Simulation summary

At the GGA-PBEsol level, a (11-20) slab of rhombohedral Mg₄GaBi (No. 166) (7.0 Å film) shows a surface energy σ of 0.69 J m-2. At the GGA-PBEsol level, cubic ordered ZnTe₀.₇₅S₀.₂₅ (No. 215) (remark: doubtful) shows a ⟨ε_∞⟩ of 8.542 and a n_avg (long-wavelength limit, mean over directions) of 2.923. At the GGA-PBE level, the (11-20) surface of GeS (R3m) (9.4 Å film) shows an EA of 4.01 eV. As measured, GeS (Pnma) has an electron affinity of 4.11 eV (photoemission ionisation energy minus band gap). According to GGA-PBEsol, the point defect Cr_Ni (site 3 of 3) in monoclinic Rb₄Pd₃Ni₃S₈ (No. 5) (1 in 6) (remark: doubtful: it includes the strain energy of another functional's geometry) has an energy of substitution of 0.00 eV.